Simulation summary

Compound, Space group, System, Functional, Remark, Result, observed
Ta9VMo6, Cm, far pair, MS-PBEl, doubtful: it includes the strain energy of another functional's geometry, binding energy Eb of the defect pair (negative for attraction) -0.074 eV, -
Te2Br, Pnma, "P substituting for Te (site 1 of 4), 1 in 32", HSE06+D3(BJ), -, theoretical largest spacing between adjacent energy levels near the Fermi level 0.223 eV; theoretical E_LUMO − E_HOMO 0.000 eV, "undoped Te2Br (phase not stated): optical gap 0.6 eV (powder, diffuse reflectance)"
Ru2Ir3Co2(100) surface, "C2/m, no. 12", 8.7 Å thick film, GGA-PBEsol, -, net magnetization 0.41 μ_B/atom, -
PdAl3(100) surface, "Pnma, no. 62", 10.1 Å thick film, r²SCAN, "doubtful: the cells may differ in a second way, such as a distortion that only some of them made, so their differences needn't come from the stated change", surface energy σ 1.40 J/m^2, -
YSc2Hf3N6, C2/m, "neutral Hf-on-Sc antisite, 36-atom cell", HSE, doubtful, electronic density of states near the Fermi level (within about 0.4 eV) 0.176 states/eV per atom, -
RhPCl2, -, "point defect Te_P in a sheet, 1/9 substitution", HSE, doubtful, E_vac − E_CBM 5.14 eV, -
BaCaZn, "P4/mmm, no. 123", -, HSE, doubtful: it includes the strain energy of another functional's geometry, E_f -0.10 eV atom⁻¹, -
InGa2Al2P5, Cm, "(010) surface, 3.9 Å film", HSE, -, theoretical minimum vertical band gap 2.907 eV, -
Pt, -, "point defect Nb_Pt, 12.5% Nb doping", r²SCAN, -, unit cell dimension a 3.958 Å; ⟨d⟩ from the doped site to its 12 NNs 2.798 Å; relative change in mean atomic volume 1.336 %, -
WMoAl10, "P312, no. 149", "point defect Sn_Al (site 1 of 5), 1/30 substitution", GAM, -, electronic density of states near the Fermi level (within about 0.4 eV) 0.214 states/eV per atom, -
Cd5Se4Te, "I-4, no. 82", "point defect V_Se[0], 30 atoms/cell", HSE, -, theoretical largest spacing between adjacent energy levels near the Fermi level 1.928 eV; theoretical E_LUMO − E_HOMO 1.928 eV, "CdSe0.8Te0.2 (alloy, P63mc): band gap 1.56 eV (film, optical absorption)"
BaPb3O4, "Pm, no. 6", -, r2SCAN+D3(BJ), doubtful: the cell and its end members may not have kept one structure, alloy formation enthalpy from the Pbcm parent compounds PbO and BaO -36.57 meV/atom, -